C18H20N4O6 (P-1): calculated and measured properties

### Volume
| source | value | notes |
|---|---|---|
| r²SCAN+rVV10 | 8.76 Å³/atom | calculated |
| experiment | 9.21 Å³/atom | 100 K, diffraction |